{"compound": "manganese aluminum boride MAB phase", "method": "MVS", "total magnetic moment per atom [μ_B/atom]": 0.85}
{"compound": "B3N2P", "space_group": "Fmm2", "system": "at 2 GPa", "method": "r²SCAN+D3(BJ)", "lattice constant a [Å]": 2.697, "lattice parameter b [Å]": 6.738, "lattice constant c [Å]": 14.36, "theoretical density [g/cm^3]": 2.326, "average nearest-neighbor distance ⟨dNN⟩ [Å]": 1.505, "minimum first-shell distance around P [Å]": 1.743}
{"compound": "orthorhombic Bi (bismuth)", "space_group": "#62", "system": "pressure: 4 GPa", "method": "optPBE-vdW", "Fermi velocity averaged over the Fermi surface [10⁵ m/s]": 6.188}
{"compound": "hexagonal RbTlSc2Te4", "space_group": "#187", "method": "HSE", "theoretical density [g/cm^3]": 5.601, "average nearest-neighbor distance ⟨dNN⟩ [Å]": 3.102, "lattice constant a [Å]": 4.280, "lattice constant c [Å]": 16.64, "mean distance d_avg of the 3 nearest atoms from the Te site [Å]": 2.955}
{"compound": "triclinic C8H12N4", "space_group": "#2", "system": "[001] axis strained uniaxially by -2.4%", "method": "r²SCAN+D3(BJ)", "calculated bandgap energy [eV]": 3.35}
{"compound": "orthorhombic ordered Mg0.4Cd0.6Se0.8Te0.2", "space_group": "#44", "system": "with the lattice vectors of Mg2Zn3Se4Te", "method": "HSE", "average nearest-neighbor distance ⟨dNN⟩ [Å]": 2.529, "mean distance d_avg of the 4 nearest atoms from the Cd site [Å]": 2.579}
{"compound": "tetragonal HfRhIn5", "space_group": "#123", "system": "pressure: 0.5 GPa", "method": "GGA-PBEsol", "reflectance (589 nm) [%]": 54.80, "refractive index at a wavelength of 589 nm": 3.222, "k at 589 nm": 3.269, "refractive index at a wavelength of 193 nm": 0.830, "k at 193 nm": 2.461}
{"compound": "hexagonal MnCrB4", "space_group": "#191", "method": "GGA-PBEsol", "total magnetic moment per atom [μ_B/atom]": 0.39}
{"compound": "tetragonal ScPt3Ge", "space_group": "#99", "method": "HSE12s", "calculated bandgap energy [eV]": 0.00}
{"compound": "monoclinic Mg4CdZnS6", "space_group": "#10", "method": "SCAN", "ΔHf [eV per atom]": -1.33}
{"compound": "Li3TaNb2Co3Al3", "space_group": "Imm2", "system": "Imm2 order with 33% unlike pairs", "method": "TASK", "total magnetic moment per atom [μ_B/atom]": 0.00}
{"compound": "tetragonal V4MnRu", "space_group": "#123", "system": "[100], [001] shear strain component = +4.5%", "method": "r²SCAN", "calculated bandgap energy [eV]": 0.00}
{"compound": "HfZr3Sb2P2", "space_group": "P3m1", "system": "-1.5% biaxial strain in the (10-10) plane, other dimensions held", "method": "HSE", "calculated bandgap energy [eV]": 0.00}
{"compound": "ramsdellite titanium dioxide", "system": "[010] axis strained uniaxially by -1.5%", "method": "GGA-PBEsol", "mean atomic volume [A^3/atom]": 11.2, "experiment": "unstrained TiO2 (Pnma): volume = 11.43 Å³/atom (diffraction)"}
{"compound": "alpha-strontium metasilicate", "space_group": "#15", "system": "(010) biaxial strain, ε∥ = -1.5%, ε⊥ = 0", "method": "r²SCAN", "average nearest-neighbor distance ⟨dNN⟩ [Å]": 1.773, "minimum first-shell distance around Si [Å]": 1.587, "longest center-to-vertex distance in the Si coordination polyhedron [Å]": 1.669}
{"compound": "trigonal CsLiZrF6", "space_group": "#149", "method": "evGW0@r²SCAN", "calculated bandgap energy [eV]": 11.07}
{"compound": "hexagonal Y3RhPd2Ga3", "space_group": "#189", "system": "with the lattice vectors of Sc3RhPd2Ga3", "method": "HISS+SOC", "mean density of states in a window of roughly ±0.2 eV centred on EF [states/eV per atom]": 0.448}
{"compound": "PoSe2", "space_group": "R-3m", "system": "+1% uniaxial strain along [1-100]", "method": "SCAN", "calculated bandgap energy [eV]": 0.39}
{"compound": "tetragonal ordered PbSe0.8Te0.2", "space_group": "#87", "method": "r²SCAN", "directional harmonic mean hole mass ⟨1/mh*⟩⁻¹ [m_e]": 0.140, "GH [GPa]": 27.28, "E_Hill [GPa]": 69.04, "C11 [GPa]": 110.7, "C12 [GPa]": 26.20}
{"compound": "monoclinic C2H12Ga2N2", "space_group": "#14", "system": "pressure: 4 GPa", "method": "TM", "remark": "doubtful", "directional harmonic mean hole mass ⟨1/mh*⟩⁻¹ [m_e]": 1.739}
{"compound": "cubic Ti (titanium)", "space_group": "#225", "method": "rSCAN", "mean atomic volume [A^3/atom]": 17.3, "experiment": "Ti (P63/mmc): volume = 17.66 Å³/atom (diffraction)"}
{"compound": "tetragonal Fe5Pt2PdNi2", "space_group": "#123", "method": "MACE-MPA-0 (machine-learned potential)", "mean atomic volume [A^3/atom]": 13.1}
{"compound": "monoclinic PbGe3SSe3", "space_group": "#8", "method": "BLYP", "directional harmonic mean hole mass ⟨1/mh*⟩⁻¹ [m_e]": 0.111}
{"compound": "RbPbBi", "space_group": "P63mc", "system": "on the lattice of RbSnBi", "method": "r²SCAN", "average nearest-neighbor distance ⟨dNN⟩ [Å]": 3.257, "mean distance d_avg of the 3 nearest atoms from the Pb site [Å]": 3.045}
{"compound": "triclinic C22H12Se4", "space_group": "#2", "system": "with the lattice vectors of C22H12S4", "method": "SG4", "directional harmonic mean hole mass ⟨1/mh*⟩⁻¹ [m_e]": 1.877}
{"compound": "tetragonal RuCu2O5", "space_group": "#107", "system": "(001) in-plane biaxial strain of -0.8%", "method": "rev-vdW-DF2", "lattice constant a [Å]": 5.381, "lattice constant c [Å]": 9.177, "theoretical density [g/cm^3]": 3.852, "average nearest-neighbor distance ⟨dNN⟩ [Å]": 1.848, "minimum first-shell distance around Cu [Å]": 1.923, "longest center-to-vertex distance in the Cu coordination polyhedron [Å]": 1.923}
{"compound": "orthorhombic HSF", "space_group": "#19", "method": "HSE06+BSE", "electron–hole binding energy of the lowest direct excitonic state [eV]": 1.063, "excitation energy of the lowest-lying bright excitonic state [eV]": 2.643, "refractive index at λ = 589 nm from the Bethe–Salpeter equation": 2.292}
{"compound": "tetragonal PtPdSi2", "space_group": "#123", "method": "TM", "mean density of states in a window of roughly ±0.2 eV centred on EF [states/eV per atom]": 0.345, "Fermi velocity averaged over the Fermi surface [10⁵ m/s]": 8.801, "energy relative to the Fm-3m phase [meV atom⁻¹]": 23.69}
{"compound": "Sc2AsPO6", "space_group": "R3m", "method": "GGA-PBEsol", "mean atomic volume [A^3/atom]": 14.2}
{"compound": "Fe7Pd", "space_group": "I4/mmm", "method": "SevenNet-0 (machine-learned potential)", "mean atomic volume [A^3/atom]": 12.4}
{"compound": "trigonal RaAs2O6", "space_group": "#162", "system": "[1-100] axis strained uniaxially by +1.6%", "method": "HSE", "lattice constant a [Å]": 4.956, "lattice constant c [Å]": 6.013, "theoretical density [g/cm^3]": 6.196, "average nearest-neighbor distance ⟨dNN⟩ [Å]": 1.939, "minimum first-shell distance around Ra [Å]": 2.750, "longest center-to-vertex distance in the Ra coordination polyhedron [Å]": 2.757}
{"compound": "cubic Mg2Pd6B", "space_group": "#225", "method": "r²SCAN", "mean density of states in a window of roughly ±0.2 eV centred on EF [states/eV per atom]": 0.291}